DFT results

barium lead oxide in #74, under uniaxial strain of -1% in the [100] direction by GLLB-SC (remark: doubtful: the differences between the cells may be largely numerical noise or rounding) -> mean electron mass 0.40 m_e
Sn2GeSi5 in Cmm2 by GFN1-xTB (tight binding) -> volume 23.6 Å³/atom
Si5Ge3 in #215, biaxially strained by +2.4% in the (111) plane, cell otherwise fixed by PBE0@PBE (remark: doubtful: the k-points may have missed a band edge, or a crossing of bands) -> calculated band gap 1.59 eV
elemental thallium in #225, sheared by +1.5% between the [001] and [110] axes by DFT-PBEsol -> mean distance to the nearest neighbour 3.391 Å, shortest distance from Tl to its first shell of neighbours 3.391 Å, longest distance from Tl to its first shell of neighbours 3.427 Å
Cd5S4Te in #160 by PET-MAD-S 1.6 (machine-learned potential) (remark: without LO-TO splitting) -> top optical phonon 294 cm-1
Au3Cd in #221 by DFT-PBEsol -> lowest optical phonon at the zone centre (negative if imaginary) 74.76 cm⁻¹
HfTiPtSe6 in #156, biaxially strained by +1.5% in the (0001) plane by PBE+D3(BJ) -> lattice constant a 3.715 Å, lattice constant c 16.77 Å, density 7.418 g/cm³, mean distance to the nearest neighbour 2.591 Å, shortest distance from Pt to its first shell of neighbours 2.511 Å, longest distance from Pt to its first shell of neighbours 2.514 Å
MoGeSi in #107 by LAK (remark: doubtful: it includes the strain energy of another functional's geometry) -> energy of formation -0.18 eV/atom
Ru4GeSi3 in #146 by DFT-PBEsol -> lowest optical phonon at the zone centre (negative if imaginary) 149.1 cm⁻¹
CdHgSSe in #156 by PET-OMAD-S (machine-learned potential) -> bulk modulus 54 GPa
GeBiSbTe4, two-dimensional (2D) nanosheet by DFT-PBEsol (remark: doubtful) -> electron affinity 4.28 eV
Nb2Ti6Si7Ge in #47 by LAK (remark: doubtful: it includes the strain energy of another functional's geometry) -> energy of formation -0.37 eV/atom
MgPb2Se2Te in #44, biaxially strained by +1.5% in the (010) plane, cell otherwise fixed by DFT-PBEsol -> energy relative to the unstrained cell 5.307 meV/atom, mean in-plane stress, positive in tension 1.988 GPa
zirconium disulphide in #29 by DFT-HSE06 -> calculated band gap 1.67 eV; vs experimental value: ZrS2 (P-3m1): band gap = 1.82 eV
TiMo6Al in #200 by LDA (VWN) -> calculated band gap 0.00 eV
TaMoSe4 in #187 by rev-vdW-DF2 (remark: without LO-TO splitting) -> top optical phonon 331 cm-1
Sr2RuO2S2 in I4/mmm, -1.5% biaxial strain in the (110) plane by DFT-PBEsol -> net moment 0.24 μB/atom
NiRh2 in I4/mmm by MACE-MPA-0 (machine-learned potential) (remark: without LO-TO splitting) -> top optical phonon 226 cm-1
BiSbTe3, two-dimensional (2D) nanosheet, uniaxially strained in-plane by +0.75%, normal to a shortest lattice vector by DFT-PBEsol -> ionization energy 5.18 eV
sellaite (magnesium difluoride), biaxially strained by -1.2% in the (001) plane by DFT-PBEsol -> volume 10.7 Å³/atom; vs experimental value: unstrained MgF2 (P42/mnm): volume = 10.73 Å³/atom (diffraction)
YIn2GaN4 in Cm by PET-MAD-S 1.6+D3(BJ) (machine-learned potential) -> bulk modulus 137 GPa
LaYAl2O6 in #155, biaxially strained by -1% in the (0001) plane by DFT-PBE -> strain normal to the (0001) plane 0.487 %
WReSe3Te in #156 by PBE+D3(BJ) -> density 9.677 g/cm³, mean distance to the nearest neighbour 2.560 Å, lattice constant a 3.381 Å, lattice constant c 12.73 Å, mean distance from the Re site to its 6 nearest neighbours 2.516 Å
In4PAsSb2 in I-4 by revPBE (remark: doubtful: so small a gap may close between the k-points) -> calculated band gap 0.09 eV
Mg3NiP2O9 in #12 by PBE+U -> lattice constant a 10.06 Å, lattice constant b 8.133 Å, lattice constant c 9.720 Å, β of the conventional cell 121.0 °
HfSSe in #156, under uniaxial strain of +1% in the [11-20] direction by DFT-r2SCAN -> calculated smallest direct gap 1.830 eV
CuSbPCl in #156 by DFT (LDA) -> calculated band gap 0.40 eV
indium monoiodide, two-dimensional (2D) nanosheet, uniaxially strained in-plane by +0.5%, normal to a shortest lattice vector by PET-OMAD-S (machine-learned potential) -> energy relative to the unstrained cell 0.025 meV/atom, uniaxial stress, positive in tension 0.027 N/m
HfTi3O8 in #12 by DFT-HSE06 -> calculated band gap 3.44 eV
AlB3P4 in #215 by PET-OMAD-S (machine-learned potential) -> volume 13.7 Å³/atom
lanthanum copper oxysulfide in #129 by HSE06+D3(BJ) -> calculated smallest direct gap 2.873 eV; vs experimental value: band gap = 3.1 eV (ZrCuSiAs type, direct)
BiSbS3 in #12 by PBE+D3(BJ) -> energy of formation -0.38 eV/atom